Calculated properties

Calculations on cubic Pb3CdTe4 [P-43m, no. 215] with GGA-PBEsol (remark: doubtful: the gap is so narrow that the bands may be crossed or inverted) yield a calculated minimum vertical band gap of 0.724 eV.
Calculations on orthorhombic Ga2AlN2P [Imm2, no. 44] (+1% (010) biaxial strain) with B1WC yield a calculated minimum vertical band gap of 1.273 eV and a median energy of optical excitations of 6.923 eV.
Calculations on triclinic C4Cl4S3 [P-1, no. 2] (-1.5% (001) biaxial strain) with HSE06+D3 yield a calculated minimum vertical band gap of 3.320 eV, an energy relative to the unstrained structure of 0.636 meV per atom and a ⟨σ∥⟩ (tension positive) of -0.229 GPa.
Calculations on rhombohedral La2SnBr2 [R-3m, no. 166] (lattice parameters set to La2SnI2 values) with LDA+SOC yield a calculated minimum vertical band gap of 0.494 eV.
Calculations on Ca2MgO3 [Immm] with TM yield a calculated minimum vertical band gap of 4.154 eV.
Calculations on tetragonal NaLaSn2O6 [P4/mmm, no. 123] with r²SCAN+rVV10 yield a calculated minimum vertical band gap of 3.131 eV.
Calculations on NaAgF2 [Pmma] with vdW-DF3-opt2 yield a calculated minimum vertical band gap of 0.657 eV.
With revPBE0, we obtain for tetragonal In5P2As3 [I-4m2, no. 119] ((110) plane strained biaxially by +1.6%, remaining dimensions unchanged) (remark: doubtful: the k-mesh, or the interpolation on it, may be too coarse) a calculated minimum vertical band gap of 1.051 eV. Measurements on In5P2As3 (alloy, F-43m) find a band gap of 0.79 eV (film, 77 K, photoluminescence).
With r²SCAN+D3(BJ), we obtain for C3H7NO2Se [P212121] (on the lattice of C3H7NO2S) a calculated minimum vertical band gap of 4.678 eV.
With r²SCANh, we obtain for tetragonal Rb2PbF2I4 [I4/mmm, no. 139] (lattice parameters set to Cs2PbF2I4 values) a calculated minimum vertical band gap of 1.260 eV.
Calculations on LaYSiN2O2 [P3m1] (on the lattice of LaYCN2O2) with DD-r²SCANH yield a calculated minimum vertical band gap of 2.477 eV.
With r²SCAN+D3(BJ), we obtain for monoclinic C6H9TlF3NO [P21/c, no. 14] a calculated minimum vertical band gap of 3.978 eV.
With r²SCAN, we obtain for monoclinic BaSr5O6 [C2/m, no. 12] a calculated minimum vertical band gap of 3.430 eV.
Calculations on monoclinic Cl [P21/c, no. 14] with GW (G₀W₀@HSE06) yield a calculated minimum vertical band gap of 5.410 eV.
Calculations on tetragonal RbKHfCl6 [I-4, no. 82] with HLE16 yield a calculated minimum vertical band gap of 4.267 eV.
Calculations on monoclinic HgAlInS2Te2 [C2, no. 5] with HSE06@PBE yield a calculated minimum vertical band gap of 1.509 eV.
With r²SCANh, we obtain for beta-BeO (-3% axial strain along [100] at fixed cross-section) a calculated minimum vertical band gap of 9.323 eV. Experimentally, unstrained BeO (P63mc) has a band gap of 10.6 eV.
Calculations on monoclinic C2H9N4O4P [Cc, no. 9] (under 1 GPa) with revPBE0 yield a calculated minimum vertical band gap of 7.357 eV.
With RS-DDH, we obtain for trigonal Fr2HfH6 [P-3m1, no. 164] a calculated minimum vertical band gap of 4.132 eV.
Calculations on orthorhombic Ca2SnO4 [Pbam, no. 55] with AM05 yield a calculated minimum vertical band gap of 2.989 eV. In experiments on Ca2SnO4 (Pbam), the band gap is 5.05 eV.
Calculations on monoclinic Sn3Si3N8 [C2, no. 5] (uniaxial strain ∥ [001]: +1%) with HSE yield a calculated minimum vertical band gap of 2.958 eV, an energy relative to the unstrained structure of 0.630 meV per atom and a σ_uniaxial (tensile > 0) of 1.717 GPa.
Calculations on cubic NaSrGeNbO6 [F-43m, no. 216] (lattice parameters set to NaSrSnNbO6 values) with r²SCAN yield a calculated minimum vertical band gap of 2.823 eV.
With TPSSh, we obtain for monoclinic PbTiGeO5 [C2/c, no. 15] a calculated minimum vertical band gap of 2.788 eV.
With DSH, we obtain for Fr2NiF6 [Fm-3m] (+0.75% biaxial strain in the (001) plane) a calculated minimum vertical band gap of 8.224 eV.